Ag$_{2}$CdTe$_{4}$V in No. 121 (-0.5% uniaxial strain along [001]) was studied in HISS (remark: doubtful: it relaxed to a cell whose proportions differ from the given one's by over 8%), where its average volume per atom equals 32.2 A^3/atom.

Within PBEsol+D3(BJ), SSeSr$_{2}$ in No. 166 is found to have an average volume per atom of 27.2 A^3/atom.

HfInNZr in No. 164 was studied in rev-vdW-DF2, where its average volume per atom equals 17.0 A^3/atom.

Within rev-vdW-DF2, Mo$_{5}$Nb$_{2}$Ta in No. 139 is found to have an average volume per atom of 16.5 A^3/atom.

TaPt in P4/nmm (-1.5% biaxial strain in the (100) plane) was studied in optB88-vdW, where its average volume per atom equals 16.8 A^3/atom.

Within DFT-PBEsol, LiO$_{3}$Ta in No. 12 is found to have an average volume per atom of 12.0 A^3/atom. In experiments on LiO3Ta (R3c), the volume is 10.57 Å³/atom (293 K, diffraction).

Ag$_{2}$GeHgS$_{3}$Te in No. 8 (-1.5% biaxial strain in the (001) plane) was studied in optPBE-vdW, where its average volume per atom equals 25.8 A^3/atom.

Ge$_{5}$Sn in No. 186 was studied in PET-OMAD-S (machine-learned potential), where its average volume per atom equals 24.7 A^3/atom.